Calculations on MoSSe (space group Cm) (+1% biaxial strain in the (100) plane) with GFN1-xTB (tight binding) (remark: doubtful: it relaxed to a cell whose proportions differ from the given one's by over 8%) yield a calculated lowest direct band-gap energy E_dir of 0.862 eV.
Calculations on marcasite FeS2 with r2SCAN meta-GGA yield a calculated lowest direct band-gap energy E_dir of 1.682 eV.
Calculations on Cd4SSeTe2 (space group Pm) with PW91 (remark: doubtful: the gap is so narrow that the bands may be crossed or inverted) yield a calculated lowest direct band-gap energy E_dir of 0.064 eV.
With HSE06 hybrid DFT, we obtain for ordered W0.75Mo0.25O3 (space group Pmm2) (+1.5% strain applied along the [010] axis) a calculated lowest direct band-gap energy E_dir of 1.445 eV.
With LAK, we obtain for ordered Cd0.25Mg0.75S (space group P3m1) a calculated lowest direct band-gap energy E_dir of 3.251 eV.
With GW (G0W0 from PBEsol), we obtain for Bi2Te2Se (space group R3m) a calculated lowest direct band-gap energy E_dir of 0.606 eV. When Bi2Te2Se (R-3m) is measured, the band gap is 0.3 eV.
Calculations on InScNP (space group P3m1) (+0.75% equibiaxial strain in (0001)) with HSE06 hybrid DFT yield a calculated lowest direct band-gap energy E_dir of 1.764 eV.
With rev-vdW-DF2, we obtain for ordered SnS0.75Se0.25 (space group Imm2) a calculated lowest direct band-gap energy E_dir of 0.507 eV. In experiments on SnS0.75Se0.25 (alloy, orthorhombic, Pnma), the smallest direct gap is 1.2 eV (film, UV-Vis transmission).
Calculations on Ga4P2AsSb (space group Pmm2) (+2% equibiaxial strain in (100), other strain components zero) with r2SCAN0 yield a calculated lowest direct band-gap energy E_dir of 1.581 eV.
Calculations on ordered Hf0.5Ti0.5O2 (space group I-4m2) (P = 5 GPa) with PBE0 yield a calculated lowest direct band-gap energy E_dir of 4.955 eV.
Calculations on CO2 (space group P6222) with HSE06 hybrid DFT yield a calculated lowest direct band-gap energy E_dir of 8.619 eV.
With GGA-PBEsol, we obtain for ordered Ge0.625Si0.375 (space group Cm) a calculated lowest direct band-gap energy E_dir of 0.552 eV.
With DFT-LDA, we obtain for In2GaAlS6 (space group Cm) a calculated lowest direct band-gap energy E_dir of 1.318 eV.
Calculations on Pb2ZrSnO6 (space group I4/m) with GGA-PBEsol yield a calculated lowest direct band-gap energy E_dir of 2.315 eV.
With r2SCAN meta-GGA, we obtain for InGa3TeSe3 (space group P3m1) (+3% biaxial strain in the (0001) plane, other dimensions held) a calculated lowest direct band-gap energy E_dir of 0.210 eV.
Calculations on Cs2NaAlH6 (space group Fm-3m) with HSE03 yield a calculated lowest direct band-gap energy E_dir of 3.563 eV.